Task: estimate the PBEsol result for a Si dopant on a B site (Si(B)) (site 2 of 4) in AlInB₄N₆ (Cm) (1 of 12 replaced).
Answer: maximum atom-resolved spin moment 0.056 Bohr magnetons

Task: estimate the SevenNet-l3i5 (machine-learned potential) result for a neutral H interstitial in Cu2ZnSnS4 (I-4) (32-atom cell, from the pure elements).
Answer: formation enthalpy 0.51 eV

Q: What does PET-OMat-S+D3(BJ) (machine-learned potential) give for CsGaS2-mC16 (C2/c)?
A: The average volume per atom is 30.7 Å³ per atom.
Measurements on it find a volume of 30.83 Å³/atom (diffraction).

Task: estimate the vdW-DF-cx result for Al₂RuBiO₆ (R3) (remark: doubtful).
Answer: DOS within ~0.4 eV of E_F 0.363 states/eV per atom and spin polarization near the Fermi level -68.59 %

Task: estimate the r2SCAN+D4 result for an atomically thin sheet of Tl₂O (R3̄m) (4-layer stack).
Answer: theoretical smallest direct gap 1.131 eV

Task: estimate the PBE result for As₂Sb₂S₃Te₃ (010) (C2/m) (8.0-Å-thick slab).
Answer: average nearest-neighbour interatomic distance 2.478 Å, distance between the top and bottom atomic planes of the slab 9.653 Å and shortest interatomic distance d_min 2.344 Å

Task: estimate the LDA result for PtTiSi₂ (100) (Pmn2₁) (4.0-Å-thick slab).
Answer: DOS within ~0.2 eV of E_F 0.643 states/eV per atom

Q: What does PBEsol give for a Ga dopant on a Co site (Ga(Co)) (site 3 of 3) in NiCo₃B₂ (Cmmm) (1 of 18 replaced)?
A: The lattice constant a is 4.172 Å, the unit-cell edge length b is 7.026 Å, the lattice parameter c is 6.937 Å, the mean dopant–neighbour distance over the 15 closest atoms is 2.472 Å and the atomic volume change ΔΩ/Ω_0 is 0.851 %.

Task: estimate the PBE result for Al₂Ga₃PAs₄ (Cm).
Answer: heat of formation -0.42 eV/atom

Q: What does LDA give for HfTiTaN3 (P3m1)?
A: The average volume per atom is 10.2 Å³ per atom.

Task: estimate the PBE result for Al₄CuPt (100) (I422) (9.2-Å-thick slab).
Answer: electron work function 4.17 eV

Task: estimate the PBEsol result for Al₂AsSb (112̄0) (R3m) (8.4-Å-thick slab).
Answer: electron affinity 4.29 eV

Q: What does PBE0 give for GeHf₂O₆ (C222)?
A: The theoretical VBM–CBM gap is 6.70 eV.

Q: What does SevenNet-l3i5 (machine-learned potential) give for α-Al₂O₃ (101̄1) (6.0-Å-thick slab)?
A: The surface energy γ is 1.12 J/m^2.
Experimentally, Al2O3 (R-3c) has a mean surface energy of 1 J/m² (from equilibrium with liquid nickel, sessile drop).

Q: What does SevenNet-0 (machine-learned potential) give for Cs₆OBr₃Cl (R3̄c)?
A: The compression modulus is 11 GPa.

Task: estimate the PBEsol result for In₄SbAs₃ (P4̄3m) (remark: doubtful).
Answer: largest normal-mode wavenumber at the simulation cell's Brillouin-zone center 200.9 cm-1

Q: What does SevenNet-l3i5 (machine-learned potential) give for neutral C on the Si site (C(Si)) (site 2 of 4) in SnSi₄C₅ (R3m) (30-atom cell, μ_i = μ_i(pure element))?
A: The formation enthalpy is 4.70 eV.

Q: What does PBE give for InAl₅N₃P₃ (P31m)?
A: The ΔE_mix vs. P3m1 Al₂NP and P3m1 In₂NP is 52.83 meV atom⁻¹.

Q: What does SevenNet-0 (machine-learned potential) give for tetragonal GaAgS₂ (110) (4.0-Å-thick slab)?
A: The surface energy γ is 0.28 J/m^2.

Q: What does PBEsol give for TaNbTe8 (P422)?
A: The heat of formation is -0.30 eV/atom.

Q: What does PBEsol give for the neutral Fe vacancy (V(Fe)) in L10 FeNi (P4/mmm) (supercell of 32 atoms, under iron-rich conditions)?
A: The formation enthalpy is 2.04 eV.

Q: What does r2SCAN give for an atomically thin sheet of 1T-TiSSe (P3m1) (4-layer stack)?
A: The theoretical VBM–CBM gap is 0.00 eV.

Task: estimate the rev-vdW-DF2 result for Sn₂SSe (Amm2) (remark: doubtful: the k-points may have missed a band edge, or a crossing of bands).
Answer: hole effective mass (harmonic mean over directions) 0.113 mₑ

Q: What does HSE06 give for tetragonal zircon VBiO₄ (110) (7.8-Å-thick slab)?
A: The theoretical smallest direct gap is 3.459 eV.